{"compound": "In2Mn3Cl8", "space_group": "C2/m, monoclinic", "method": "r²SCAN+U+rVV10", "maximum local magnetic moment [μB]": 4.48, "magnetisation μ_0M [T]": 0.00, "FM stabilisation energy against the most favourable competing order [meV per magnetic atom]": -1}
{"compound": "Fe5B2", "space_group": "C2/c", "method": "DFT (r2SCAN)", "maximum local magnetic moment [μB]": 2.55, "magnetisation μ_0M [T]": 1.98, "abs((N_↑ − N_↓)/(N_↑ + N_↓)) at E_F [%]": 30, "FM stabilisation energy against the most favourable competing order [meV per magnetic atom]": 157}
{"compound": "eta-carbide-type Co3Mo3N", "method": "r²SCANh", "maximum local magnetic moment [μB]": 2.14, "magnetisation μ_0M [T]": 0.91, "FM stabilisation energy against the most favourable competing order [meV per magnetic atom]": 95}
{"compound": "Bi3Ba5O", "space_group": "I4/mcm, tetragonal", "method": "r²SCAN+rVV10", "maximum local magnetic moment [μB]": 0.22, "magnetisation μ_0M [T]": 0.00, "FM stabilisation energy against the most favourable competing order [meV per magnetic atom]": -7}
{"compound": "Nb4AgS8", "space_group": "R3m, rhombohedral", "method": "r²SCAN+rVV10", "remark": "the magnetic order is undecided", "maximum local magnetic moment [μB]": 0.46, "magnetisation μ_0M [T]": 0.09, "abs((N_↑ − N_↓)/(N_↑ + N_↓)) at E_F [%]": 39, "FM stabilisation energy against the most favourable competing order [meV per magnetic atom]": 0.0}
{"compound": "Y5S2", "space_group": "C2/c, monoclinic", "method": "DFT (r2SCAN)", "maximum local magnetic moment [μB]": 0.29, "magnetisation μ_0M [T]": 0.00, "abs((N_↑ − N_↓)/(N_↑ + N_↓)) at E_F [%]": 0.00, "FM stabilisation energy against the most favourable competing order [meV per magnetic atom]": -11}
{"compound": "elpasolite FeNaRb2F6", "method": "r²SCAN+U", "maximum local magnetic moment [μB]": 4.09, "magnetisation μ_0M [T]": 0.00, "FM stabilisation energy against the most favourable competing order [meV per magnetic atom]": -1}
{"compound": "Ni5Cr", "space_group": "C2/m, monoclinic", "method": "r²SCAN+rVV10", "remark": "the magnetic order is undecided", "maximum local magnetic moment [μB]": 2.35, "magnetisation μ_0M [T]": 0.00, "abs((N_↑ − N_↓)/(N_↑ + N_↓)) at E_F [%]": 0.00, "FM stabilisation energy against the most favourable competing order [meV per magnetic atom]": -3}
{"compound": "Ba8La15CrO32", "space_group": "R-3m", "method": "hybrid DFT (HSE06)", "remark": "the magnetic order is undecided", "maximum local magnetic moment [μB]": 2.59, "magnetisation μ_0M [T]": 0.03}
{"compound": "NbNa2I6", "space_group": "R-3, rhombohedral", "method": "r²SCAN+rVV10", "remark": "the magnetic order is undecided", "maximum local magnetic moment [μB]": 0.80, "magnetisation μ_0M [T]": 0.04, "FM stabilisation energy against the most favourable competing order [meV per magnetic atom]": 0.0}
{"compound": "Al8Zr12N3", "space_group": "R32, rhombohedral", "method": "DFT (r2SCAN)", "remark": "the magnetic order is undecided", "maximum local magnetic moment [μB]": 0.10, "magnetisation μ_0M [T]": 0.05, "abs((N_↑ − N_↓)/(N_↑ + N_↓)) at E_F [%]": 16}
{"compound": "cubic FeSrO3", "space_group": "Pm-3m, cubic", "method": "BEEF-vdW", "maximum local magnetic moment [μB]": 2.81, "magnetisation μ_0M [T]": 0.72, "abs((N_↑ − N_↓)/(N_↑ + N_↓)) at E_F [%]": 21, "FM stabilisation energy against the most favourable competing order [meV per magnetic atom]": 64, "lab value": "ordered moment = 2.7 μB (cubic perovskite, for Fe, 77 K, stoichiometric, helical order), saturation moment per atom = 0.7 μB (in a saturating field, 4 K, pulsed-field magnetization along [111])"}
{"compound": "La2IrO6", "space_group": "P212121", "method": "DFT (r2SCAN)", "maximum local magnetic moment [μB]": 1.10, "magnetisation μ_0M [T]": 0.00, "FM stabilisation energy against the most favourable competing order [meV per magnetic atom]": -23}
{"compound": "Co2TaGa", "space_group": "Fm-3m", "method": "r²SCAN+rVV10", "maximum local magnetic moment [μB]": 1.15, "magnetisation μ_0M [T]": 0.46, "abs((N_↑ − N_↓)/(N_↑ + N_↓)) at E_F [%]": 100, "FM stabilisation energy against the most favourable competing order [meV per magnetic atom]": 132}
{"compound": "Gd2O2CN2", "space_group": "P-3m1, trigonal", "method": "DFT (r2SCAN)", "maximum local magnetic moment [μB]": 6.85, "magnetisation μ_0M [T]": 0.00, "FM stabilisation energy against the most favourable competing order [meV per magnetic atom]": -4}
{"compound": "D019 Fe3Ge", "space_group": "P63/mmc", "method": "DFT (r2SCAN)", "maximum local magnetic moment [μB]": 2.67, "magnetisation μ_0M [T]": 1.81, "abs((N_↑ − N_↓)/(N_↑ + N_↓)) at E_F [%]": 25, "FM stabilisation energy against the most favourable competing order [meV per magnetic atom]": 66, "lab value": "ordered moment = 2 μB (hexagonal kagome, Mn3Sn type, for Fe), net moment = 1.64 μB/atom (give or take 0.09, at 5 K, by vibrating-sample magnetometry, on a polycrystal)"}
{"compound": "Ta11CaN12", "space_group": "R32, rhombohedral", "method": "DFT (r2SCAN)", "remark": "the magnetic order is undecided", "maximum local magnetic moment [μB]": 0.13, "magnetisation μ_0M [T]": 0.12, "abs((N_↑ − N_↓)/(N_↑ + N_↓)) at E_F [%]": 51}
{"compound": "SnMnSb2O8", "space_group": "Cmmm, orthorhombic", "method": "DFT (r2SCAN)", "maximum local magnetic moment [μB]": 4.06, "magnetisation μ_0M [T]": 0.00, "abs((N_↑ − N_↓)/(N_↑ + N_↓)) at E_F [%]": 0.00, "FM stabilisation energy against the most favourable competing order [meV per magnetic atom]": -10}
{"compound": "Pd7Mn3", "space_group": "Cmmm, orthorhombic", "method": "DFT (r2SCAN)", "remark": "the magnetic order is undecided", "maximum local magnetic moment [μB]": 4.19, "magnetisation μ_0M [T]": 0.37, "abs((N_↑ − N_↓)/(N_↑ + N_↓)) at E_F [%]": 7, "FM stabilisation energy against the most favourable competing order [meV per magnetic atom]": -52}
{"compound": "TcIn17Se27", "space_group": "P1, triclinic", "method": "r²SCAN+rVV10", "remark": "the magnetic order is undecided", "maximum local magnetic moment [μB]": 1.57, "magnetisation μ_0M [T]": 0.00, "FM stabilisation energy against the most favourable competing order [meV per magnetic atom]": -1}
{"compound": "Pd4Gd3Si4", "space_group": "Immm, orthorhombic", "method": "r²SCAN+rVV10", "maximum local magnetic moment [μB]": 7.12, "magnetisation μ_0M [T]": 0.00, "abs((N_↑ − N_↓)/(N_↑ + N_↓)) at E_F [%]": 0.00, "FM stabilisation energy against the most favourable competing order [meV per magnetic atom]": -10}
{"compound": "Cr7NiNd8O24", "space_group": "P-1, triclinic", "method": "r²SCAN+U", "remark": "4f moments left out", "maximum local magnetic moment [μB]": 2.37, "magnetisation μ_0M [T]": 0.10, "FM stabilisation energy against the most favourable competing order [meV per magnetic atom]": -25}
{"compound": "Ti3MnS8", "space_group": "R-3m, rhombohedral", "method": "r²SCAN+rVV10", "maximum local magnetic moment [μB]": 2.92, "magnetisation μ_0M [T]": 0.00, "abs((N_↑ − N_↓)/(N_↑ + N_↓)) at E_F [%]": 0.00, "FM stabilisation energy against the most favourable competing order [meV per magnetic atom]": -14}
{"compound": "CoMgO2", "space_group": "P21/m, monoclinic", "method": "r²SCAN+U+rVV10", "maximum local magnetic moment [μB]": 2.60, "magnetisation μ_0M [T]": 0.00, "FM stabilisation energy against the most favourable competing order [meV per magnetic atom]": -26}
{"compound": "NiK2O2", "space_group": "I4/mmm, tetragonal", "method": "r²SCAN+U", "maximum local magnetic moment [μB]": 1.36, "magnetisation μ_0M [T]": 0.00, "FM stabilisation energy against the most favourable competing order [meV per magnetic atom]": -6}
{"compound": "SnPt7Pd8F48", "space_group": "R-3, rhombohedral", "method": "r²SCAN0", "remark": "the magnetic order is undecided", "maximum local magnetic moment [μB]": 1.52, "magnetisation μ_0M [T]": 0.22, "FM stabilisation energy against the most favourable competing order [meV per magnetic atom]": 2}
{"compound": "Ti9O17", "space_group": "P-1, triclinic", "method": "r²SCAN+U", "maximum local magnetic moment [μB]": 0.58, "magnetisation μ_0M [T]": 0.00, "FM stabilisation energy against the most favourable competing order [meV per magnetic atom]": -7}
{"compound": "Fe3Mg4SrP16O48", "space_group": "P-1, triclinic", "method": "r²SCAN+U", "remark": "the magnetic order is undecided", "maximum local magnetic moment [μB]": 3.51, "magnetisation μ_0M [T]": 0.05, "FM stabilisation energy against the most favourable competing order [meV per magnetic atom]": -1}
{"compound": "Dy2RuSi2", "space_group": "C2/m", "method": "DFT (r2SCAN)", "remark": "4f moments left out; the magnetic order is undecided", "maximum local magnetic moment [μB]": 0.07, "magnetisation μ_0M [T]": 0.03, "abs((N_↑ − N_↓)/(N_↑ + N_↓)) at E_F [%]": 41, "FM stabilisation energy against the most favourable competing order [meV per magnetic atom]": 3}
{"compound": "NiGa7B8F32", "space_group": "P1, triclinic", "method": "DFT (r2SCAN)", "remark": "the magnetic order is undecided", "maximum local magnetic moment [μB]": 1.01, "magnetisation μ_0M [T]": 0.02, "FM stabilisation energy against the most favourable competing order [meV per magnetic atom]": 0.0}
{"compound": "CoZr2P", "space_group": "P21/m, monoclinic", "method": "DFT (r2SCAN)", "maximum local magnetic moment [μB]": 0.82, "magnetisation μ_0M [T]": 0.00, "abs((N_↑ − N_↓)/(N_↑ + N_↓)) at E_F [%]": 0.00, "FM stabilisation energy against the most favourable competing order [meV per magnetic atom]": -12}
{"compound": "Fe5Mn5Si6", "space_group": "Amm2, orthorhombic", "method": "DFT (r2SCAN)", "maximum local magnetic moment [μB]": 3.24, "magnetisation μ_0M [T]": 1.48, "abs((N_↑ − N_↓)/(N_↑ + N_↓)) at E_F [%]": 45, "FM stabilisation energy against the most favourable competing order [meV per magnetic atom]": 19}